Q: What does PET-OMAD-S (machine-learned potential) give for SiO2 [Fd-3m] (-1.2% uniaxial strain along [001])?
A: The V/N is 17 Å³/atom.
Measurements on unstrained SiO2 (Fd-3m) find a volume of 15.04 Å³/atom (diffraction).

Q: What does MACE-MPA-0 (machine-learned potential) give for FeCo$_{3}$ [P$\bar{6}$m2, no. 187]?
A: The formation energy from the elements is 0.0 eV atom⁻¹.

Q: What does DFT (r2SCAN) give for Rb$_{2}$FeSi$_{2}$O$_{6}$ [C222$_{1}$, no. 20]?
A: The magnetic moment is 0.4 μB per atom.

Task: estimate the DFT (r2SCAN) result for BaSrTi2O6 [Amm2] (remark: without LO-TO splitting).
Answer: maximum zone-center phonon frequency (no LO-TO splitting) 721 cm^-1